Calculated properties

* AsPTe3 [C2/m]: r2SCAN+D3(BJ) mean spacing of the layers 7.253 Å
* CuSe2 [Pnnm]: PBEsol lattice constant a 4.974 Å, lattice constant b 6.112 Å, lattice constant c 3.724 Å, density 6.498 g/cm³, mean distance to the nearest neighbour 2.417 Å, shortest distance between two atoms 2.363 Å [measured: a = 5.103, b = 6.292, c = 3.812 Å (diffraction, on the paper's own axes)]
* ScGaAlN3 [Imm2], neutral Ga vacancy (V_Ga), supercell of 30 atoms: PBE (remark: doubtful: the moment doesn't fit the electron count, so bands are partly filled on this k-mesh) net spin moment of the cell 1.511 μB, largest spin moment on one atom 0.193 μB
* Cu8O2SeS [F-43m]: PBEsol density 5.564 g/cm³, mean distance to the nearest neighbour 1.885 Å, lattice constant a 9.196 Å, mean distance from S to its 4 nearest neighbours 2.124 Å, mean distance from Se to its 4 nearest neighbours 2.176 Å
* GeSi2(11-20) [P3m1], 3.9-Å-thick slab passivated with hydrogen: HSE06@PBE ionization potential 5.4 eV
* AlInTeSe, sheet: HSE06 (remark: doubtful) electron affinity 3.6 eV
* SnPtS2Se2 [Pm], sheet, 2 layers: rev-vdW-DF2 (remark: doubtful) electron affinity 4.5 eV
* AuLiTe4(010) [P2/c], d_slab = 13.1 Å: PBE electron affinity 3.7 eV
* WSiC2(11-20) [R3m], d_slab = 9.3 Å: PBEsol density of states within about 0.2 eV of the Fermi level 0.400 states/eV per atom
* Ge2SiCN4O2 [P1]: r²SCAN hole mass (harmonic mean over directions) 1.624 m_e
* α-trilithium nitride(10-10), d_slab = 15.6 Å: PBEsol surface energy 0.6 J/m²
* wurtzite CdTe [P63mc], neutral Cu interstitial, 36-atom cell, Te-rich: PET-OMAD-S+D3(BJ) (machine-learned potential) defect formation energy 1.4 eV